Crystal  Space group  Case  Functional  Result  observed
Pd-Co-Pt compound PdCo₂Pt  C2/m, no. 12  -  GGA-PBE  calculated band-gap energy 0.00 eV  -
GeBiSbTe₄  -  two-dimensional crystal  rev-vdW-DF2  heat of formation -0.09 eV per atom  -
barium strontium oxide BaSrO₄  P4/mmm, no. 123  superlattice period 1 + 1  r²SCAN  volume per atom 15.4 Å³ per atom  -
ScTlSeS  P2/m, no. 10  superlattice period 1 + 1  GGA-PBE  heat of formation -1.30 eV per atom  -
SnSSe  -  sheet, two layers, parallel, Se over Se  PBE+D3(BJ)  lattice parameter a 3.744 Å; average nearest-neighbor distance 2.639 Å; out-of-plane distance between the outermost atoms 8.992 Å; center-to-center interlayer distance 5.917 Å  -
zirconium tin selenide ZrSnSe₄  P2/m, no. 10  -  DFT-LDA  near-Fermi-level density of states (DOS, window half-width ≈ 0.4 eV) 0.283 states/eV per atom  -
Sn₂Si₃Ge₃  Pm, no. 6  superlattice period 1 + 1  GFN1-xTB (tight binding)  bulk modulus 74 GPa  -
YScIn2N4  Cm  -  r²SCAN  volume per atom 12.9 Å³ per atom  -
AlSb  F-43m  -  PBE+D3(BJ)  volume per atom 29.0 Å³ per atom  volume = 28.86 Å³/atom (diffraction)
Zn₄S₂TeSe  P4̄m2, no. 115  superlattice period 3 + 3  GGA-PBEsol  calculated band-gap energy 0.94 eV  -
cesium magnesium cadmium bromide Cs₂MgCdBr₆  P6̄m2, no. 187  superlattice period 2 + 2  vdW-DF-cx  conduction-band effective mass 0.41 m_e  -
magnesium tin iodide MgSn₂I₆  P3̄1m, no. 162  -  PET-OMat-S+D3(BJ) (machine-learned potential)  stiffness matrix element C44 15.72 GPa; highest phonon frequency at q = 0 for the cell used in the calculation 184.8 cm⁻¹; Poisson's ratio (Voigt–Reuss–Hill average) 0.333; vL (polycrystal) 2.844 km/s; polycrystalline transverse sound velocity 1.422 km/s; θD from the mean sound velocity 141.2 K  -